Within PET-OMat-S (machine-learned potential), monoclinic Ni$_3$Au$_3$Sn$_2$ [#6] is found to have a volume per atom of 16.3 A^3/atom. monoclinic WMoGeSi$_3$ [#6] (+2% biaxial strain parallel to (001)) was studied in PBEsol, where its volume per atom equals 14.2 A^3/atom. GaAlN2 [P4/mmm] (+0.8% biaxial strain in the (001) plane) was studied in SCAN, where its volume per atom equals 9.0 A^3/atom. tetragonal Fe$_2$Si$_3$ [#116] (ε_[100] = -0.75%, uniaxial) was studied in PET-OMAD-S (machine-learned potential), where its volume per atom equals 11.6 A^3/atom. Within PBE, anatase HfO$_2$ (-3% biaxial strain parallel to (001)) is found to have a volume per atom of 13.8 A^3/atom. In experiments on unstrained HfO2 (P21/c), the volume is 11.53 Å³/atom (diffraction). Within PBE, DyV2Fe5Co5 [Imm2] is found to have a volume per atom of 12.6 A^3/atom. MnFe2 [Cmme] (+2.4% biaxial strain in the (100) plane) was studied in PBEsol, where its volume per atom equals 11.0 A^3/atom. Within PBEsol, rhombohedral PtCo$_3$GeS$_2$ [#166] is found to have a volume per atom of 13.4 A^3/atom. monoclinic Au$_2$AsPO$_8$ [#5] was studied in PBE, where its volume per atom equals 15.9 A^3/atom. Within PET-OMat-S (machine-learned potential), tetragonal ordered In$_{0.25}$Ga$_{0.75}$Sb [#121] (I$\bar{4}$2m ordering) is found to have a volume per atom of 31.6 A^3/atom. Within PET-OMat-S (machine-learned potential), tetragonal IrCuAl$_2$ [#123] is found to have a volume per atom of 13.5 A^3/atom. InAlSb2 [P3m1] was studied in PBEsol, where its volume per atom equals 31.8 A^3/atom. Within PET-MAD-S 1.6 (machine-learned potential), hexagonal MgAgC$_2$ [#187] (6 GPa) is found to have a volume per atom of 13.2 A^3/atom. Within MACE-MPA-0 (machine-learned potential), tetragonal LaPdInO$_4$ [#107] is found to have a volume per atom of 13.7 A^3/atom. Within revPBE, Bi2ScAlO6 [P4/mmm] is found to have a volume per atom of 12.5 A^3/atom. Within PET-MAD-S 1.6 (machine-learned potential), TiSi [Cmmm] (-0.8% uniaxial strain along [001]) is found to have a volume per atom of 14.5 A^3/atom. cubic Mn [#229] was studied in MACE-MPA-0 (machine-learned potential), where its volume per atom equals 11.0 A^3/atom. When Mn (I-43m) is measured, the volume is 12.20 Å³/atom (diffraction). Zn5Se2Te3 [R3m] was studied in PBEsol, where its volume per atom equals 25.7 A^3/atom. orthorhombic ZrGe$_2$SiO$_8$ [#35] was studied in LDA, where its volume per atom equals 9.6 A^3/atom. monoclinic Ag$_{10}$Cu$_2$Sn$_3$Sb [#6] (ε_[010] = +1.6%, uniaxial) was studied in PBE, where its volume per atom equals 18.8 A^3/atom. zinc-blende BP [F-43m] was studied in LDA, where its volume per atom equals 11.3 A^3/atom. As measured, it has a volume of 11.68 Å³/atom (diffraction). rock-salt InN [Fm-3m] was studied in rVV10, where its volume per atom equals 13.2 A^3/atom. Experimentally, InN (P63mc) has a volume of 15.39 Å³/atom (diffraction). Within PET-OMAD-S (machine-learned potential), cubic K$_2$AgAlCl$_6$ [#225] is found to have a volume per atom of 24.5 A^3/atom. Within PBEsol, In6GaAlN8 [P3m1] (-3% uniaxial strain along [0001]) is found to have a volume per atom of 14.0 A^3/atom. Within r2SCAN, B2 LiAu is found to have a volume per atom of 15.0 A^3/atom. Within PBE, rhombohedral Li$_7$TaO$_6$ [#146] (+1% biaxial strain parallel to (0001)) is found to have a volume per atom of 9.5 A^3/atom. Within PBE, rhombohedral ordered In$_{0.25}$Al$_{0.75}$As [#160] is found to have a volume per atom of 25.0 A^3/atom. Within PW91, orthorhombic LiAgH$_2$O$_2$ [#28] (6 GPa) (remark: doubtful) is found to have a volume per atom of 8.5 A^3/atom. Within PET-MAD-S 1.6 (machine-learned potential), WTiSiGe [Pmm2] is found to have a volume per atom of 15.1 A^3/atom. rhombohedral ordered InAs$_{0.25}$Sb$_{0.75}$ [#160] was studied in PBE, where its volume per atom equals 35.1 A^3/atom. Within r2SCAN, trigonal CuCdScO$_3$ [#156] (8 GPa) is found to have a volume per atom of 11.2 A^3/atom. Within MACE-MPA-0 (machine-learned potential), zinc-blende CdO is found to have a volume per atom of 17.1 A^3/atom. In experiments on CdO (Fm-3m), the volume is 12.94 Å³/atom (diffraction).